Calculated properties

formula & symmetry & measured & theory & atomic volume [Å³ per atom] \\
\hline
antifluorite diberyllium boride & - & volume = 8.49 Å³/atom (diffraction) & r2SCAN0 & 7.9 \\
ErSi & Cmcm & volume = 20.49 Å³/atom (diffraction) & r2SCANh & 20.7 \\
rock-salt YN & Fm-3m & volume = 14.50 Å³/atom (diffraction) & PET-OMat (a learned potential that was trained on PBE), at its own relaxed structure and not DFT's & 14.7 \\
MgO & Fm-3m & volume = 9.28 Å³/atom (77 K, diffraction) & BEEF-vdW & 9.8 \\
A15 V3Si & Pm-3n & volume = 13.24 Å³/atom (diffraction) & PBE & 13.0 \\
Rb4Ge(P2Se6)2 & #29 & volume = 30.18 Å³/atom (293 K, diffraction) & PBE & 33.5 \\
Th3P4-type Nd3Te4 & - & volume = 29.95 Å³/atom (diffraction) & r2SCAN0 & 30.9 \\
D023 zirconium trialuminide & - & volume = 17.28 Å³/atom (diffraction) & rev-vdW-DF2 & 17.3 \\
A15 Nb3Pb & #223 & volume = 18.96 Å³/atom (diffraction) & BEEF-vdW & 19.5 \\
C15 ZrFe2 & #227 & volume = 14.83 Å³/atom (diffraction) & BEEF-vdW & 14.8 \\
stibnite antimony(III) sulfide & #62 & volume = 24.16 Å³/atom (diffraction) & rVV10 & 25.5 \\
Pb5(PO4)3Cl & P63/m & volume = 15.09 Å³/atom (diffraction) & BLYP & 16.6 \\